As measured, RuP4 (P-1) has a = 4.713 Å (diffraction, on the paper's own axes). PBE gives triclinic ruthenium tetraphosphide a lattice parameter a of 4.741 Å, a lattice constant b of 7.196 Å and a c-axis length of 7.575 Å.
revPBE gives silver gallate (11-20) (P3m1) (9.6-Å-thick slab) (remark: doubtful: it includes the strain energy of another functional's geometry) a specific surface energy of -0.15 J/m².
In the lab, LiCoO2 (R-3m) shows a volume of 8.06 Å³/atom (diffraction). PBE gives lithium cobalt dioxide (P4/mmm) a V/N of 8.2 Å³/atom.
PBE+D3(BJ) gives a two-dimensional (2D) nanosheet of Pt2VSe6 (C2/m) (layer count 2) (remark: doubtful: the cells may differ in a second way, such as a distortion that only some of them made, so their differences needn't come from the stated change) a net magnetization of 0.11 μ_B/atom.
PBEsol predicts that Cd3ZnS2Se2 (Pm) has a calculated electronic band gap of 0.44 eV.
Experiment gives bulk KCl (Fm-3m) a band gap of 8.4 eV (direct). HSE06@PBE predicts that the (110) surface of rock-salt KCl (Fm-3m) (13.3 Å film) has a calculated E_g (direct) of 5.637 eV.
HSE06@PBE gives magnesium germanium nitride (11-20) (P3m1) (4.8-Å-thick slab) an electron affinity of 4.06 eV.
PBE predicts that Ge at the As position in gallium monoarsenide (I-4m2) (biaxial ε_∥ = +1% on (001), 12.5% Ge) has a lattice parameter a of 4.119 Å, a c-axis length of 5.724 Å, a ⟨d_NN⟩ (dopant site, 4-fold coordination) of 2.472 Å and a volume change per atom of 0.091 %.
PBE+D3(BJ) gives CdZn3MgO5 (Cm) a directionally averaged hole effective mass (harmonic mean) of 0.491 m₀.
LAK gives lutetium orthoniobate (001) (P21) (10.7-Å-thick slab) an electron affinity of 1.24 eV.
As measured, the (001) surface of Cu (Fm-3m) has a work function of 4.59 eV (fcc, single crystal, (001) face). r²SCAN predicts that fcc copper (001) (5.5-Å-thick slab) has a work function of 4.64 eV.
rev-vdW-DF2 gives a two-dimensional (2D) nanosheet of HgPbTe2 (P3m1) (number of layers: 1) a cleavage energy of 0.28 J/m².
LDA gives Cd2RbCsF6 (Fm-3m) (remark: doubtful) a directionally averaged hole effective mass (harmonic mean) of 0.977 m₀.
PBE0 predicts that Al substituting for Sn in SnGeSTe (R3m) (1 in 7) has a calculated E_LUMO − E_HOMO of 1.143 eV, a net spin magnetization integrated over the cell of 1 μ_B and a largest local magnetic moment (spin contribution) of 0.120 μ_B.
PBE0@PBE predicts that the (001) surface of BaSeS3 (P21/m) (20.4 Å film) has a calculated electronic band gap of 2.62 eV.
PET-OMat-S (machine-learned potential) predicts that CuNa2O2 (010) (Immm) (6.8-Å-thick slab) has a specific surface energy of 0.55 J/m².
PET-OMat-S (machine-learned potential) gives Nb3Ta3Hf2C8 (Cm) an arithmetic mean of the Voigt and Reuss shear moduli of 177.1 GPa, a Hill Young's modulus E_H of 438.6 GPa and a Voigt-Reuss-Hill Poisson ratio ν_VRH of 0.238.
SCAN predicts that a two-dimensional (2D) nanosheet of Mo3SeS5 (Cm) (number of layers: 1) (remark: doubtful) has an ionization potential of 5.88 eV.
r²SCAN predicts that GeSi4C (010) (Imm2) (5.5-Å-thick slab) has a DOS near E_F (about ±0.2 eV) of 0.308 states/eV per atom.
PBE gives a two-dimensional (2D) nanosheet of WNbSe4 (Pmmn) (layer count 2) a work function of 5.44 eV.
rev-vdW-DF2 predicts that a two-dimensional (2D) nanosheet of Ge2Bi3SbTe8 (Pm) (number of layers: 1) has an ionization potential of 5.27 eV.
mBJ gives C at the N position in spinel trisilicon tetranitride (C doping level: 3.12%) a net spin magnetization integrated over the cell of 1 μ_B and a largest local magnetic moment (spin contribution) of 0.336 μ_B.
PBEsol gives Mo3WTa (010) (Cm) (8.9-Å-thick slab) a work function of 4.70 eV.
r2SCAN+rVV10 predicts that a two-dimensional (2D) nanosheet of GeIn2Te4 (R3m) (number of layers: 1) has a cleavage energy of 0.31 J/m².